DFT results

[HSE06] hexagonal In2BaAs2 (P6_3/mmc): theoretical energy band gap = 0.08 eV
[PBE] orthorhombic Zn4N2IBr (Pmc2_1): enthalpy of formation = -0.29 eV per atom
[r²SCAN] orthorhombic Ga2OsLa6 (Immm): magnetic moment per atom = 0.00 μ_B/atom
[r²SCAN] hexagonal Ni3Lu2Si (P6_3/mmc): mass density = 10.47 g/cm^3, energy above the convex hull of competing phases = -7 meV/atom, cohesive energy Ec = 5.22 eV per atom, density of states at the Fermi level = 0.42 per eV per atom
[r²SCAN] DyCoO3 (Pnma): mass density = 8.80 g/cm^3, energy above the convex hull of competing phases = -25 meV/atom
[r²SCAN] ThIn (Pm-3m): cell volume per atom = 29.4 Å3/atom [measured: ThIn (Pbcm): volume 29.22 Å³/atom (diffraction)]
[r2SCAN+U] monoclinic CrMn2NaO6 (C2/c) (remark: the magnetic order is undecided): magnetic moment per atom = 0.90 μ_B/atom
[r2SCAN+rVV10] Li2Mg(CO3)2 (C2/m): magnetic moment per atom = 0.00 μ_B/atom
[r2SCAN+rVV10] trigonal Hf2ScRbO6 (P3m1): magnetic moment per atom = 0.00 μ_B/atom
[HSEsol] rhombohedral LaNaSe2 (R-3m): theoretical energy band gap = 2.77 eV
[r2SCAN+rVV10] AgInSnSe4 (I-4): enthalpy of formation = -0.46 eV per atom
[r2SCAN+U] monoclinic VCrNiO5 (C2/c) (remark: the magnetic order is undecided): magnetic moment per atom = 0.00 μ_B/atom
[r²SCAN] monoclinic TiRbSe2 (C2/c): theoretical energy band gap = 0.89 eV
[r²SCAN] tetragonal Ba3Ge15Si8 (P4_2/mmc): enthalpy of formation = -0.08 eV per atom
[HSE06 with spin-orbit coupling] AgPb2SbTe4 (P4/mmm): theoretical energy band gap = 0.00 eV
[r2SCAN+U] orthorhombic FeLiF4 (P2_12_12): mass density = 3.54 g/cm^3, energy above the convex hull of competing phases = 2 meV/atom